DFT results

Calculations on H4NF in P63mc (-1% biaxial strain in the (0001) plane) with LDA (remark: without LO-TO splitting) yield a top zone-centre optical mode of 3068 cm⁻¹. Experiment gives unstrained H4NF (P63mc) a highest zone-centre phonon of 2876 cm⁻¹ (powder, Raman spectroscopy).
Calculations on NaBrF<sub>2</sub> in R-3m with PET-MAD-S 1.6 (machine-learned potential) (remark: without LO-TO splitting) yield a top zone-centre optical mode of 497 cm⁻¹.
With PBEsol, we obtain for In<sub>2</sub>Ga<sub>3</sub>AlP<sub>6</sub> in P3m1 (remark: without LO-TO splitting) a top zone-centre optical mode of 443 cm⁻¹.
Calculations on K<sub>2</sub>SnBr<sub>3</sub>I<sub>3</sub> in Fmm2 with PET-MAD-S 1.6 (machine-learned potential) (remark: without LO-TO splitting) yield a top zone-centre optical mode of 212 cm⁻¹.
Calculations on CrVCN in R3m with SevenNet-0 (machine-learned potential) (remark: without LO-TO splitting) yield a top zone-centre optical mode of 635 cm⁻¹.
With SevenNet-l3i5 (machine-learned potential), we obtain for PtNi3Ge2Si2 in Pm (remark: without LO-TO splitting) a top zone-centre optical mode of 373 cm⁻¹.
Calculations on RhNiAl<sub>2</sub> in P4/mmm (+1.2% uniaxial strain along [001]) with PBE (remark: without LO-TO splitting) yield a top zone-centre optical mode of 376 cm⁻¹.
With PBE, we obtain for Cd2SSe in P3m1 (+2% uniaxial strain along [0001]) (remark: without LO-TO splitting) a top zone-centre optical mode of 242 cm⁻¹.
With PBEsol, we obtain for BaSe<sub>3</sub> in P-42<sub>1</sub>m (+2.25% biaxial strain in the (001) plane, other dimensions held) (remark: without LO-TO splitting) a top zone-centre optical mode of 239 cm⁻¹.
With PBE, we obtain for a two-dimensional crystal of Sb<sub>2</sub>Se<sub>2</sub>Te (+1.5% biaxial strain in its plane) (remark: without LO-TO splitting) a top zone-centre optical mode of 183 cm⁻¹.
With PBE+D3(BJ), we obtain for PdAs<sub>2</sub> in I4/mmm (remark: without LO-TO splitting) a top zone-centre optical mode of 169 cm⁻¹.
Calculations on cubic AlN in F-43m with PET-OMat-S (machine-learned potential) (remark: without LO-TO splitting) yield a top zone-centre optical mode of 635 cm⁻¹. As measured, AlN (F-43m) has a highest zone-centre phonon of 646 cm⁻¹ (film, infrared spectroscopic ellipsometry).
With PBE, we obtain for MgZn3O4 in I-42m (+0.75% biaxial strain in the (001) plane) (remark: without LO-TO splitting) a top zone-centre optical mode of 515 cm⁻¹.
With PET-OMat-S (machine-learned potential), we obtain for InGaAlSb3 in P3m1 (+1.5% biaxial strain in the (0001) plane) (remark: without LO-TO splitting) a top zone-centre optical mode of 297 cm⁻¹.
With MACE-MPA-0 (machine-learned potential), we obtain for Ni<sub>3</sub>SSe<sub>2</sub> in Cmcm (remark: without LO-TO splitting) a top zone-centre optical mode of 327 cm⁻¹.
Calculations on PtGe3S2Se2 in Imm2 with optB88-vdW (remark: without LO-TO splitting) yield a top zone-centre optical mode of 226 cm⁻¹.
With MACE-MPA-0 (machine-learned potential), we obtain for CdHgSSe in P3m1 (-1% biaxial strain in the (0001) plane) (remark: without LO-TO splitting) a top zone-centre optical mode of 227 cm⁻¹.
With MACE-MPA-0+D3(BJ) (machine-learned potential), we obtain for HgZnS<sub>2</sub> in P6<sub>3</sub>mc (+1.6% uniaxial strain along [11-20]) (remark: without LO-TO splitting) a top zone-centre optical mode of 325 cm⁻¹.
Calculations on Ca<sub>2</sub>NF in P-3m1 with PET-MAD-S 1.6+D3(BJ) (machine-learned potential) (remark: without LO-TO splitting) yield a top zone-centre optical mode of 540 cm⁻¹.
With PET-MAD-S 1.6 (machine-learned potential), we obtain for HfTiNb<sub>2</sub>N<sub>4</sub> in Pmm2 (remark: without LO-TO splitting) a top zone-centre optical mode of 572 cm⁻¹.
Calculations on Ba<sub>2</sub>O<sub>3</sub> in I4<sub>1</sub>md with MACE-MPA-0 (machine-learned potential) (remark: without LO-TO splitting) yield a top zone-centre optical mode of 833 cm⁻¹.
With r2SCAN, we obtain for antiperovskite Ca<sub>3</sub>SnO in Pm-3m (remark: without LO-TO splitting) a top zone-centre optical mode of 304 cm⁻¹.
With MACE-MPA-0 (machine-learned potential), we obtain for Pt<sub>8</sub>In<sub>2</sub>Te in P4/mmm (remark: without LO-TO splitting) a top zone-centre optical mode of 163 cm⁻¹.
Calculations on BAlAs<sub>2</sub> in P-3m1 with r2SCAN (remark: without LO-TO splitting) yield a top zone-centre optical mode of 275 cm⁻¹.
Calculations on HfZr<sub>3</sub>O<sub>8</sub> in Pmm2 (-0.8% biaxial strain in the (100) plane) with PBE (remark: without LO-TO splitting) yield a top zone-centre optical mode of 680 cm⁻¹.
With PET-OMAD-S (machine-learned potential), we obtain for LiCuSb in P63mc (remark: without LO-TO splitting) a top zone-centre optical mode of 293 cm⁻¹.
With PET-OMat-S (machine-learned potential), we obtain for SnSi5C3Ge3 in Pm (remark: without LO-TO splitting) a top zone-centre optical mode of 761 cm⁻¹.
With PBEsol, we obtain for MgCdZnO<sub>3</sub> in P3m1 (-0.5% biaxial strain in the (0001) plane) (remark: without LO-TO splitting) a top zone-centre optical mode of 614 cm⁻¹.
With r2SCAN, we obtain for PbFCl-type PbFI (remark: without LO-TO splitting) a top zone-centre optical mode of 273 cm⁻¹.
Calculations on Sb<sub>2</sub>Ga<sub>3</sub>P<sub>5</sub> in R3m with MACE-MPA-0 (machine-learned potential) (remark: without LO-TO splitting) yield a top zone-centre optical mode of 355 cm⁻¹.
With SevenNet-0 (machine-learned potential), we obtain for GeSb<sub>2</sub>Se<sub>4</sub> in I-4m2 (remark: without LO-TO splitting) a top zone-centre optical mode of 130 cm⁻¹.
With PET-OMat-S (machine-learned potential), we obtain for BiFe2AlO6 in R3 (remark: without LO-TO splitting) a top zone-centre optical mode of 630 cm⁻¹.